With TM, we obtain for CuAu-ordered InCuTe2 (P-4m2) a computed electronic band gap of 0.25 eV. In the lab, InCuTe2 (chalcopyrite, I-42d) shows a band gap of 0.97 eV (single crystal, 1.1e+17 carriers per cm³, 300 K, n-type, annealed in In, optical absorption). With DFT-PBEsol, we obtain for TiAuB (Cmcm) a minimum optical phonon frequency ω_min at the Γ point (imaginary modes negative) of 107.3 1/cm. Calculations on MgInAlSe4 (I-4) with AM05 yield a conduction-band effective mass of 0.20 mₑ. Calculations on Cd3HgSSe2Te (Cm) with LAK (remark: doubtful: it includes the strain energy of another functional's geometry) yield an excess enthalpy over a mechanical mixture of I-42m Cd4SSe2Te and I-42m Hg4SSe2Te of 1.967 meV atom⁻¹. With PET-OMat-S (machine-learned potential), we obtain for Li2GeSSe2 (Cmc21) a G_Hill of 13.25 GPa, a Young's modulus (Voigt–Reuss–Hill average) of 34.60 GPa, a VRH Poisson's ratio of 0.305, a longitudinal sound speed in the polycrystalline material of 3.788 km s⁻¹, a polycrystalline shear wave velocity of 2.006 km s⁻¹ and a Debye temperature ΘD from the average sound velocity of 233.9 K. With DFT-HSE06, we obtain for Ni8N (Fm-3m) an electronic density of states near the Fermi level (within about 0.2 eV) of 0.375 states/eV per atom, a spin polarization near the Fermi level of -59.18 % and a highest spin moment of any atom of 0.859 Bohr magnetons. With HISS, we obtain for Na2NiZnO4 (P2/m) (+2.4% [100] uniaxial strain, lateral dimensions fixed) (remark: doubtful) a computed electronic band gap of 1.79 eV. With DFT-r2SCAN, we obtain for In3Se2S2 (C2/m) ((001) in-plane biaxial strain of -3%) an electronic density of states near the Fermi level (within about 0.2 eV) of 0.184 states/eV per atom, a strain energy of 15.02 meV atom⁻¹ and a mean in-plane stress (negative in compression) of -3.446 GPa. With DFT-PBEsol, we obtain for Ti6GaO (R-3) (remark: without LO-TO splitting) a maximum zone-center phonon frequency (no LO-TO splitting) of 553 1/cm. With CAM-B3LYP, we obtain for 3C-carborundum (F-43m) (biaxially strained by +1% in the (111) plane, cell otherwise fixed) (remark: without LO-TO splitting) a maximum zone-center phonon frequency (no LO-TO splitting) of 812 1/cm. In the lab, unstrained SiC (3C (zinc blende), F-43m) shows a highest zone-centre phonon of 797.5 cm⁻¹ (292 K, FTIR reflectance). With vdW-DF3-opt2, we obtain for InAl2NAs2 (P3m1) ((0001) in-plane biaxial strain of -1.5%) a volume per atom of 20.0 A^3/atom. With DD-r2SCANH, we obtain for Sr2CdO3 (Immm) a computed smallest direct gap of 4.314 eV. Calculations on Ni7Zn (Fm-3m) with DFT-HSE06 yield a formation energy of -0.12 eV atom⁻¹. Calculations on Li2LaLuTe4 (P2/m) with PET-MAD-S 1.6 (machine-learned potential) yield a bulk modulus B of 34 GPa. With rev-vdW-DF2, we obtain for InGaPAs (R3m) ((0001) in-plane biaxial strain of -1.5%) a strain energy of 4.689 meV atom⁻¹ and a mean in-plane stress (negative in compression) of -2.049 GPa. Calculations on MoTiSiC3 (P3m1) with DFT-r2SCAN yield an electronic density of states near the Fermi level (within about 0.2 eV) of 0.396 states/eV per atom. With MVS, we obtain for K5AuO2S (P4/mmm) a computed smallest direct gap of 1.935 eV. With DFT-PBEsol, we obtain for BaBiO2Br (I4mm) (on the lattice of BaBiO2I) a minimum optical phonon frequency ω_min at the Γ point (imaginary modes negative) of 53.64 1/cm, an average ε∞ of 4.945, a directionally averaged long-wavelength refractive index of 2.224 and a birefringence n∥ − n⊥ relative to the optic axis of -0.271. Calculations on FeRh2In (P4/mmm) (uniaxially strained by -3% along [100]) with MACE-MPA-0 (machine-learned potential) yield a strain energy of 6.994 meV atom⁻¹ and an axial stress under uniaxial loading (tensile positive) of -5.177 GPa. With PET-OMat-S (machine-learned potential), we obtain for HfNbGe2 (Imm2) a bulk modulus B of 121 GPa. Calculations on Zn3CoN (P4/mmm) (+2% [001] uniaxial strain, lateral dimensions fixed) with SevenNet-0 (machine-learned potential) yield a strain energy of 3.765 meV atom⁻¹ and an axial stress under uniaxial loading (tensile positive) of 4.827 GPa. Calculations on MoI6 (R-3) (under 8 GPa) with r2SCAN+rVV10 (remark: without LO-TO splitting) yield a maximum zone-center phonon frequency (no LO-TO splitting) of 193 1/cm. Calculations on CdBiO2I (I4mm) with MACE-MPA-0 (machine-learned potential) yield a formation energy of -1.13 eV atom⁻¹. Calculations on LaAlSb2S6 (R3m) with PET-OMAD-S+D3(BJ) (machine-learned potential) (remark: without LO-TO splitting) yield a maximum zone-center phonon frequency (no LO-TO splitting) of 364 1/cm.